Calculations on B2 ZrCo (Pm-3m) with DFT (PBEsol) yield a G-modulus of 37 GPa and a modulus of elasticity in tension of 101 GPa. Measurements on it find a shear modulus of 49.2 GPa (polycrystal, 296 K, ultrasonic) and a Young's modulus of 132 GPa (polycrystal, 296 K, ultrasonic).